Calculated properties

compound	space group	system	functional	remark	calculated lowest direct bandgap [eV]	measured
HfSSe	R3m	-	PBE+D3(BJ)	doubtful: the gap is so narrow that the bands may be crossed or inverted	0.959	-
cubic BaSnO3	Pm-3m	-	GW (G0W0@PBE)	-	2.560	smallest direct gap 3.1 eV (cubic perovskite, single crystal, optical transmission)
ScAlO3	R3m	+2% uniaxial strain along [11-20]	HSE	-	6.202	-
Hf3SiO8	P2/m	-	GGA-PBEsol	-	2.914	-
HfZrSn2S8	-	nanosheet	GGA-PBEsol	-	1.468	-
Cu2InGaO4	P-3m1	[0001] axis strained uniaxially by +1%	GW (G0W0@PBE)	-	2.174	-
BaSrTi2O6	Fm-3m	-	HSE	-	3.175	BaSrTi2O6 (alloy, Pm-3m): smallest direct gap 3.96 eV (film, optical transmittance)
Pb2TiSnO6	I4mm	biaxially strained by +1.6% in the (001) plane	HSEsol	-	3.498	-
Ba3HfZrSnO9	Amm2	-	GGA-PBE	-	3.864	-
MgGeAs2	Pna21	-	r²SCAN	-	1.298	-
arsenopyrite FeAsS	-	-	HSEsol	doubtful	1.652	band gap 0.78 eV
W3MoSe4Te4	Pmm2	[001] axis strained uniaxially by -1%	PBE0@PBE	-	1.942	-